Calculated properties

Calculations on ZrAg (space group P4/mmm) with PET-MAD-S 1.6 (machine-learned potential) yield a G_Hill of 24.75 GPa, a Young's modulus (Voigt–Reuss–Hill average) of 68.83 GPa, an energy difference ΔE with respect to the P4/nmm phase of 120.6 meV atom⁻¹, a νH of 0.391, a polycrystalline longitudinal sound velocity of 4.066 km/s and a transverse elastic wave velocity in the polycrystal of 1.723 km/s.
With r2SCAN, we obtain for CdHgZnSe3 (space group P3m1) a G_Hill of 17.40 GPa, a Young's modulus (Voigt–Reuss–Hill average) of 47.13 GPa, a C11 of 78.48 GPa, a C12 of 39.13 GPa and a C13 of 38.55 GPa.
Calculations on ordered W0.5Mo0.5Al5 (space group P312) with PET-OMat-S (machine-learned potential) yield a G_Hill of 100.8 GPa, a Young's modulus (Voigt–Reuss–Hill average) of 244.8 GPa, a C11 of 258.7 GPa, a C12 of 73.81 GPa, a C13 of 81.67 GPa and a C33 of 296.7 GPa.
With PET-OMat-S (machine-learned potential), we obtain for LaFeZn2 (space group P4/mmm) (remark: not the ground state) a G_Hill of 17.97 GPa, a Young's modulus (Voigt–Reuss–Hill average) of 49.32 GPa, a C11 of 64.80 GPa, a C12 of 62.47 GPa, a C13 of 55.41 GPa and a C33 of 116.0 GPa.
With SevenNet-0 (machine-learned potential), we obtain for HfZr3N4 (space group Pm-3m) a G_Hill of 100.8 GPa, a Young's modulus (Voigt–Reuss–Hill average) of 268.6 GPa, a C11 of 471.5 GPa, a C12 of 165.3 GPa and a C44 of 75.73 GPa.
Calculations on Cs3Cl2I (space group P-6m2) with MACE-MPA-0 (machine-learned potential) yield a G_Hill of 4.96 GPa, a Young's modulus (Voigt–Reuss–Hill average) of 13.12 GPa, a C11 of 17.82 GPa, a C12 of 9.06 GPa, a C13 of 8.03 GPa and a C33 of 26.75 GPa.
Calculations on Rb2SeBr6 (space group Fm-3m) (on the lattice of K2SeBr6) with r2SCAN yield a G_Hill of 9.09 GPa, a Young's modulus (Voigt–Reuss–Hill average) of 23.31 GPa, a C11 of 26.18 GPa, a C12 of 13.74 GPa and a C44 of 11.71 GPa.
With MACE-MPA-0 (machine-learned potential), we obtain for Pb2HfRuO6 (space group C2/m) a G_Hill of 57.04 GPa and a Young's modulus (Voigt–Reuss–Hill average) of 152.9 GPa.
With PET-MAD-S 1.6 (machine-learned potential), we obtain for Pb3HgVP4 (space group P-43m) (remark: doubtful: the cell is unstable against strain in DFT) a G_Hill of 3.78 GPa, a Young's modulus (Voigt–Reuss–Hill average) of 11.06 GPa, a C11 of 61.41 GPa, a C12 of 42.80 GPa and a C44 of 1.85 GPa.
With LDA, we obtain for wurtzite CdO (space group P6_3mc) a G_Hill of 14.96 GPa, a Young's modulus (Voigt–Reuss–Hill average) of 42.94 GPa, a C11 of 144.3 GPa, a C12 of 114.4 GPa, a C13 of 100.0 GPa and a C33 of 109.1 GPa.
With PBE, we obtain for ordered Mg0.5Cd0.5Se (space group R3m) a G_Hill of 15.50 GPa, a Young's modulus (Voigt–Reuss–Hill average) of 41.72 GPa, a C11 of 70.83 GPa, a C12 of 35.06 GPa and a C13 of 30.00 GPa.
With PET-OMat-S (machine-learned potential), we obtain for Ni2PtPd (space group I4/mmm) a G_Hill of 76.14 GPa, a Young's modulus (Voigt–Reuss–Hill average) of 202.2 GPa, a C11 of 272.8 GPa, a C12 of 155.3 GPa, a C13 of 165.8 GPa and a C33 of 239.7 GPa.
With SevenNet-l3i5 (machine-learned potential), we obtain for bcc Fe (space group Im-3m) a G_Hill of 56.67 GPa, a Young's modulus (Voigt–Reuss–Hill average) of 143.7 GPa, a C11 of 134.7 GPa, a C12 of 87.26 GPa and a C44 of 100.2 GPa. Measurements on it find a shear modulus of 80.26 GPa (298 K), a Young's modulus of 197 GPa (298 K), a C11 of 226 GPa (α, 298 K), a C12 of 138.1 GPa (measured constants extrapolated to 0 K) and a C44 of 118 GPa (cubic, single crystal, 298 K, adiabatic).
With MACE-MPA-0 (machine-learned potential), we obtain for Co3Te4 (space group Fd-3m) a G_Hill of 43.28 GPa, a Young's modulus (Voigt–Reuss–Hill average) of 112.0 GPa, a C11 of 160.9 GPa, a C12 of 55.20 GPa, a C44 of 37.86 GPa and a νH of 0.294.
Calculations on SnGe7 (space group P3m1) with PBE yield a G_Hill of 37.28 GPa, a Young's modulus (Voigt–Reuss–Hill average) of 91.06 GPa, a C11 of 106.5 GPa, a C12 of 33.03 GPa, a C13 of 21.71 GPa and a C33 of 124.2 GPa.
With MACE-MPA-0+D3(BJ) (machine-learned potential), we obtain for Ag2ZnSiSe4 (space group P1) a G_Hill of 12.00 GPa, a Young's modulus (Voigt–Reuss–Hill average) of 32.45 GPa, a largest normal-mode wavenumber at the simulation cell's Brillouin-zone center of 424.7 cm-1, an energy relative to the ordered I-4 structure of 41.62 meV atom⁻¹, a νH of 0.352 and a polycrystalline longitudinal sound velocity of 3.062 km/s.
Calculations on B2 AuMg (space group Pm-3m) with SevenNet-l3i5 (machine-learned potential) yield a G_Hill of 9.04 GPa, a Young's modulus (Voigt–Reuss–Hill average) of 26.18 GPa, a C11 of 87.31 GPa, a C12 of 83.59 GPa, a C44 of 22.02 GPa and a νH of 0.449.
Calculations on Ga2AlP2As (space group Imm2) with PET-OMat-S (machine-learned potential) yield a G_Hill of 45.23 GPa and a Young's modulus (Voigt–Reuss–Hill average) of 112.2 GPa.
With rVV10, we obtain for ScGe2SbTe5 (space group P3m1) a G_Hill of 21.84 GPa, a Young's modulus (Voigt–Reuss–Hill average) of 55.72 GPa, a C11 of 77.14 GPa, a C12 of 22.54 GPa and a C13 of 26.95 GPa.
With MACE-MPA-0 (machine-learned potential), we obtain for Sr3Zr2SnO9 (space group P4/mmm) a G_Hill of 85.71 GPa, a Young's modulus (Voigt–Reuss–Hill average) of 215.5 GPa, a C11 of 295.7 GPa, a C12 of 72.88 GPa, a C13 of 74.12 GPa and a C33 of 298.8 GPa.
With rigid-ion Morse (force field), we obtain for ordered Sn0.5Si0.5O2 (space group I-4m2) a G_Hill of 39.12 GPa, a Young's modulus (Voigt–Reuss–Hill average) of 110.4 GPa, a C11 of 335.6 GPa, a C12 of 148.2 GPa, a C13 of 157.2 GPa and a C33 of 269.8 GPa.
Calculations on PbTiO3 (space group Pm-3m) (on the lattice of BaTiO3) with PBE yield a G_Hill of 78.60 GPa, a Young's modulus (Voigt–Reuss–Hill average) of 198.8 GPa, a C11 of 225.7 GPa, a C12 of 98.41 GPa and a C44 of 90.50 GPa. Measurements on unstrained PbTiO3 (P4mm) find a Young's modulus of 81 GPa (298 K). Measurements on unstrained PbTiO3 (cubic paraelectric, Pm-3m) find a C11 of 234 GPa (783 K) and a C44 of 62 GPa (783 K).
With PET-OMAD-S (machine-learned potential), we obtain for HfMo3N4 (space group P-3m1) a G_Hill of 181.7 GPa, a Young's modulus (Voigt–Reuss–Hill average) of 458.0 GPa, a C11 of 482.2 GPa, a C12 of 197.8 GPa, a C13 of 221.7 GPa and a C33 of 657.9 GPa.
Calculations on ordered AlTe0.5Se0.25S0.25 (space group P3m1) with PET-OMat-S+D3(BJ) (machine-learned potential) yield a G_Hill of 16.79 GPa, a Young's modulus (Voigt–Reuss–Hill average) of 41.82 GPa, a C11 of 77.69 GPa, a C12 of 20.08 GPa, a C13 of 10.45 GPa and a C33 of 33.19 GPa.